Experimentally, RuB2 (Pmmn) has a Young's modulus of 366 GPa (polycrystal, nanoindentation). Experimentally, RuB2 (orthorhombic layered, puckered boron honeycomb, Pmmn) has a Debye temperature of 720 K (calorimetric, low-temperature heat capacity). PET-OMat-S (machine-learned potential) predicts that ruthenium diboride [Fddd] has a Voigt–Reuss–Hill shear modulus of 178.7 GPa, a Young's modulus E in the Hill approximation of 444.9 GPa, a νH of 0.245, a longitudinal wave speed cL in a polycrystal of 8.361 km/s, a polycrystalline transverse sound velocity of 4.860 km/s and a Debye temperature from elastic constants of 772.5 K.
DFT (PBE) gives SnCuCeH [P-3m1] a Voigt–Reuss–Hill shear modulus of 46.40 GPa, a Young's modulus E in the Hill approximation of 115.7 GPa, an elastic constant C11 of 154.8 GPa, an elastic constant C12 of 57.82 GPa, an elastic constant C13 of 48.54 GPa and an elastic constant C33 of 92.15 GPa.
MACE-MPA-0 (machine-learned potential) predicts that Al2NP [P-4m2] has a Voigt–Reuss–Hill shear modulus of 52.55 GPa, a Young's modulus E in the Hill approximation of 138.5 GPa, an elastic constant C11 of 180.9 GPa, an elastic constant C12 of 79.01 GPa, an elastic constant C13 of 111.4 GPa and an elastic constant C33 of 178.4 GPa.
DFT (PBEsol) gives germanium carbide [P3m1] a Voigt–Reuss–Hill shear modulus of 152.3 GPa, a Young's modulus E in the Hill approximation of 358.8 GPa, an elastic constant C11 of 410.4 GPa, an elastic constant C12 of 91.72 GPa and an elastic constant C13 of 53.67 GPa.
MACE-MPA-0 (machine-learned potential) predicts that LaMn2Co3 [P6/mmm] has a Voigt–Reuss–Hill shear modulus of 44.72 GPa, a Young's modulus E in the Hill approximation of 118.1 GPa, an elastic constant C11 of 153.2 GPa, an elastic constant C12 of 73.88 GPa, an elastic constant C13 of 82.69 GPa and an elastic constant C33 of 220.6 GPa.
DFT (PBE) gives ordered SnS0.25Se0.25Te0.5 [P2/m] a Voigt–Reuss–Hill shear modulus of 27.77 GPa and a Young's modulus E in the Hill approximation of 69.15 GPa.
In experiments on SnO2 (P42/mnm), the Young's modulus is 263 GPa (298 K) and the Poisson's ratio is 0.29 (298 K). In experiments on SnO2 (rutile, P42/mnm), the shear modulus is 101.8 GPa. SevenNet-l3i5 (machine-learned potential) gives fluorite-type SnO2 [Fm-3m] a Voigt–Reuss–Hill shear modulus of 43.34 GPa, a Young's modulus E in the Hill approximation of 120.7 GPa, an elastic constant C11 of 448.6 GPa, an elastic constant C12 of 54.91 GPa, an elastic constant C44 of 3.54 GPa and a νH of 0.392.
PET-MAD-S 1.6 (machine-learned potential) predicts that Ti4VC2N3 [R3m] has a Voigt–Reuss–Hill shear modulus of 159.2 GPa, a Young's modulus E in the Hill approximation of 395.2 GPa, an elastic constant C11 of 457.5 GPa, an elastic constant C12 of 142.6 GPa, an elastic constant C13 of 166.6 GPa and an elastic constant C33 of 427.9 GPa.
PET-OMat-S (machine-learned potential) gives Sc2HfNbAg4 [Pmm2] a Voigt–Reuss–Hill shear modulus of 27.63 GPa, a Young's modulus E in the Hill approximation of 75.62 GPa, a νH of 0.368, a longitudinal wave speed cL in a polycrystal of 3.945 km/s, a polycrystalline transverse sound velocity of 1.801 km/s and a Debye temperature from elastic constants of 225.3 K.
In the lab, Ge (Fd-3m) shows a shear modulus of 55 GPa (polycrystal, 298 K), a Young's modulus of 136 GPa (diamond, isotropic polycrystal average), a C11 of 128.9 GPa (single crystal, 300 K), a C12 of 48.3 GPa (single crystal, 298 K), a C44 of 68.3 GPa (diamond, 298 K, ultrasound) and a Poisson's ratio of 0.207 (isotropic average of measured elastic constants). DFT (PBEsol) predicts that diamond-cubic germanium has a Voigt–Reuss–Hill shear modulus of 47.57 GPa, a Young's modulus E in the Hill approximation of 115.5 GPa, an elastic constant C11 of 114.2 GPa, an elastic constant C12 of 43.87 GPa, an elastic constant C44 of 58.21 GPa and a νH of 0.214.
PET-OMat-S (machine-learned potential) predicts that lithium aluminum telluride [R3m] has a Voigt–Reuss–Hill shear modulus of 10.75 GPa, a Young's modulus E in the Hill approximation of 28.33 GPa, an elastic constant C11 of 49.99 GPa, an elastic constant C12 of 24.11 GPa, an elastic constant C13 of 13.17 GPa and an elastic constant C33 of 37.96 GPa.
DFT (PBE) gives wurtzite magnesium selenide [P63mc] a Voigt–Reuss–Hill shear modulus of 15.90 GPa, a Young's modulus E in the Hill approximation of 42.71 GPa, an elastic constant C11 of 68.48 GPa, an elastic constant C12 of 37.46 GPa and an elastic constant C13 of 31.81 GPa.
PET-MAD-S 1.6 (machine-learned potential) predicts that LiIrIn2 [Fm-3m] has a Voigt–Reuss–Hill shear modulus of 42.49 GPa, a Young's modulus E in the Hill approximation of 112.7 GPa, an elastic constant C11 of 129.9 GPa, an elastic constant C12 of 96.88 GPa, an elastic constant C44 of 78.37 GPa and a νH of 0.326.
DFT (PBEsol) gives 2H-Si0.5Ge0.5 a Voigt–Reuss–Hill shear modulus of 57.13 GPa, a Young's modulus E in the Hill approximation of 138.9 GPa, an energy relative to the P3m1 phase of 11.16 meV per atom, a νH of 0.216 and an empirically predicted hardness HV of 8.626 GPa.
Experiment gives GaP (F-43m) a shear modulus of 56.5 GPa, a Young's modulus of 139 GPa (polycrystal, 298 K), a C11 of 140.5 GPa (298 K), a C12 of 62.53 GPa (zincblende, single crystal, 300 K, n-type, 1-8e16 cm-3), a C44 of 70.47 GPa (zincblende, single crystal, 300 K, n-type, 1-8e16 cm-3) and a Poisson's ratio of 0.31 (single crystal). GFN1-xTB (tight binding) gives zincblende gallium phosphide a Voigt–Reuss–Hill shear modulus of 39.46 GPa, a Young's modulus E in the Hill approximation of 99.35 GPa, an elastic constant C11 of 105.6 GPa, an elastic constant C12 of 50.26 GPa, an elastic constant C44 of 50.07 GPa and a νH of 0.259.
In the lab, TiCa2SiO6 (Fm-3m) shows a shear modulus of 109 GPa (ultrasonic interferometry). MACE-MPA-0 (machine-learned potential) gives TiCa2SiO6 [P4/mmm] a Voigt–Reuss–Hill shear modulus of 126.3 GPa, a Young's modulus E in the Hill approximation of 311.4 GPa, an elastic constant C11 of 386.0 GPa, an elastic constant C12 of 101.7 GPa, an elastic constant C13 of 114.8 GPa and an elastic constant C33 of 319.7 GPa.